In(SeO$_3$)F (space group P2$_1$/m) by DFT-r2SCAN => CBM effective mass 0.60 mₑ
Sc$_2$O$_3$ (space group R$\bar{3}$) by DFT-r2SCAN => bulk-to-shear modulus ratio 1.75, longitudinal sound velocity v$_L$ 8.49 km/s, transverse acoustic velocity 4.83 km/s, average sound speed v$_{avg}$ 5.37 km/s, θ$_D$ 693 K, minimum lattice thermal conductivity 1.9 W/m·K [measured: Sc2O3 (Ia-3): longitudinal speed of sound 8.8 km/s (at room temperature, by ultrasonic pulse-echo, on a polycrystal), transverse speed of sound 4.801 km/s (polycrystal, 99.8% dense, ultrasonic pulse-echo)]
HfTi$_2$Al (space group Cmcm) by DFT-r2SCAN => plasma frequency ω$_p$ 1.48 eV, rms electron group velocity at E$_F$ 2.26 ×10⁵ m/s, ρλ 56.0 ×10⁻¹⁶ Ω m², minimum plasma frequency 1.33 eV, largest principal plasma frequency 1.65 eV, resistivity–mean free path product along the best axis 44.3 ×10⁻¹⁶ Ω m²
Mg$_6$Pd$_2$Au (space group P$\bar{3}$m1) by DFT-r2SCAN => optical reflectivity R at 450 nm 67 %, optical reflectivity R at 550 nm 70 %, optical reflectivity R at 633 nm 76 %, optical reflectivity R at 650 nm 76 %
Ni$_2$ScAsO$_6$ (space group R3) by r2SCAN+U => nearest-neighbour bond length d(As–O) 1.82 Å, nearest-neighbour bond length d(Ni–O) 2.02 Å, nearest-neighbour bond length d(Sc–O) 2.03 Å
Rb$_2$Li$_2$NpSe$_4$ (space group C2/m) by DFT-HSE06 => computed band gap 2.30 eV
Ba8In2Bi (space group C2/m) by DFT-r2SCAN => total magnetic moment per atom 0.27 μB/atom
Zr10GeSb6 (space group P-31m), 121Sb Mössbauer spectrum by DFT-r2SCAN => Sb Mössbauer isomer shift with respect to InSb 1.99 mm/s, quadrupole coupling eQV_zz at the Sb site -3.66 mm/s, principal component of the electric field gradient at the antimony site 8.35 ×10²¹ V/m², EFG asymmetry parameter η at the Sb site 0.80
Y$_2$Rh$_4$Ga$_3$Ge (space group P$\bar{4}$m2) by DFT-r2SCAN => plasma frequency ω$_p$ 3.89 eV, rms electron group velocity at E$_F$ 4.47 ×10⁵ m/s, ρλ 16.0 ×10⁻¹⁶ Ω m², minimum plasma frequency 2.89 eV, largest principal plasma frequency 4.30 eV, resistivity–mean free path product along the best axis 13.0 ×10⁻¹⁶ Ω m²
triclinic C15H13Cl3EuN3O (space group P-1, No. 2) by r2SCAN+rVV10 => formation energy from the elements -0.35 eV atom⁻¹
FeWO$_4$ (space group Pbcn) by r2SCAN+U shifted to the HSE06 gap => real part of the refractive index for E ∥ a at 589 nm 2.56, refractive index for 589 nm light polarised parallel to the b-axis 2.40, n$_c$(589 nm) 2.69 [measured: FeWO4 (ferberite): refractive index 2.4 (at 671 nm, Li line); FeWO4 (ferberite, P2/c): refractive index 2.305 (single listed value for biaxial crystal)]
Y$_6$Ru$_5$Cu (space group Cmmm) by DFT-r2SCAN => colour parameter L* 74, CIELAB red-green coordinate a* 2, color parameter b* 8, C* value in CIELAB color space 8
Sr$_4$GeSi (space group R$\bar{3}$m) by DFT-r2SCAN => stiffness coefficient c$_{11}$ 55.0 GPa, stiffness coefficient c$_{12}$ 15.8 GPa, stiffness coefficient c$_{13}$ 20.6 GPa, stiffness coefficient c$_{33}$ 50.1 GPa, stiffness coefficient c$_{44}$ 24.4 GPa, stiffness coefficient c$_{14}$ 6.8 GPa
La$_2$MnRh$_3$Sn$_4$ (space group P$\bar{4}$m2) by DFT-r2SCAN => ρλ along the worst axis 55.9 ×10⁻¹⁶ Ω m²
RhGa$_4$Al (space group I4/mcm) by DFT-r2SCAN => formation energy from the elements -0.36 eV atom⁻¹
Tl2SeO4 (space group P212121) by DFT-r2SCAN => electron occupation of the 2p subshell per oxygen atom 4.8, occupied O 2p band centre relative to the VBM -2.32 eV
LuGaTeO$_6$ (space group P312) by r2SCAN + SOC => spin-orbit-induced spin splitting in the valence band 17 meV, conduction band spin-splitting energy 0.00 meV
La$_{14}$InSn (space group P4/mmm) by DFT-r2SCAN => total magnetic moment per atom 0.00 μB/atom
C$_9$H$_6$FNO$_2$ (space group P2$_1$/c) by r2SCAN+rVV10 => electron occupation of the 2p subshell per nitrogen atom 3.5, occupied N 2p band centre relative to the VBM -6.34 eV, electron occupation of the 2p subshell per fluorine atom 5.3, occupied F 2p band centre relative to the VBM -5.94 eV
CaLaZn10 (space group Pmmm) by DFT-r2SCAN => modulus of rigidity 45.9 GPa, Young's modulus (Y) 115 GPa, negative ratio of transverse to axial strain 0.25, ρ$_{calc}$ 6.60 g/cm^3, hydrostatic bulk modulus 76.3 GPa, A^U 0.31
TaNbCAs (space group P6$_3$mc) by DFT-r2SCAN => mean Ta Bader volume 12.4 Å3, mean Nb Bader volume 12.6 Å3, mean C Bader volume 11.9 Å3, mean As Bader volume 20.3 Å3
tetragonal DyFe2Ge2 (dysprosium iron germanide) (space group I4/mmm, No. 139) by DFT-r2SCAN => real dielectric function ε$_1$(633 nm) -0.82, imaginary part of the dielectric constant at a wavelength of 633 nm 16
Ca$_4$InAl (space group C2/c) by DFT-r2SCAN => average Bader charge of Ca 1.23 e, average Bader charge of In -2.97 e, average Bader charge of Al -1.94 e
InGa$_2$CrS$_6$ (space group C2/c) by DFT-r2SCAN => maximum local spin magnetic moment μ$_{spin}$ within a sphere 2.77 μ_B
NbNiZn$_2$ (space group I4/mmm) by r2SCAN + SOC => orbital magnetic moment of nickel with spins along c 0.041 μ_B, Ni orbital moment for magnetization along the a axis 0.028 μ_B
MgNi$_4$Zn$_3$ (space group P4/mmm) by DFT-r2SCAN => colour parameter L* 80, CIELAB red-green coordinate a* 0.00, color parameter b* 14, C* value in CIELAB color space 14
AgAlS$_2$ (space group R3m) by DFT-r2SCAN => hydrostatic pressure coefficient of the energy gap 34.9 meV/GPa, computed dE_g/d ln V -2.88 eV, computed hydrostatic deformation potential of the lowest direct gap (dE/d ln V) -2.75 eV, hydrostatic bulk modulus 82.6 GPa
Pd9PtAg2 (space group P4/mmm) by DFT-r2SCAN => plasma frequency ω$_p$ 5.22 eV, rms electron group velocity at E$_F$ 3.75 ×10⁵ m/s, ρλ 8.83 ×10⁻¹⁶ Ω m², minimum plasma frequency 5.13 eV, largest principal plasma frequency 5.27 eV, resistivity–mean free path product along the best axis 8.77 ×10⁻¹⁶ Ω m²
CsNa$_2$SbCl$_6$ (space group R3) by r2SCAN+rVV10 => electron density-of-states effective mass 2.3 mₑ, effective density of states for electrons at room temperature 8.9e+19 per cm³, CB1–CB2 separation 0.16 eV, hole effective mass m$_p$* 18 mₑ, hole density-of-states effective mass 20 mₑ, effective density of states for holes at room temperature 2.2e+21 per cm³
Sr$_2$Ir$_4$GeSb$_3$ (space group P$\bar{4}$m2) by DFT-r2SCAN => electron occupation of the 5s subshell per antimony atom 1.6, occupied Sb 5s band center relative to the Fermi level -10.50 eV, electron occupation of the 5p subshell per antimony atom 3.5, occupied Sb 5p band center relative to the Fermi level -4.29 eV
FrZnH$_3$ (space group P2$_1$/c) by r2SCAN + SOC => spin-orbit-induced spin splitting in the valence band 0.00 meV, spin-splitting coefficient α$_{VB}$ 0.00 eV Å, conduction band spin-splitting energy 0.00 meV, conduction band spin splitting parameter α$_c$ 0.00 eV Å
CoRu5Al6 (space group Immm) by DFT-r2SCAN => average Bader charge of Co -1.12 e, average Bader charge of Ru -2.23 e, average Bader charge of Al 2.05 e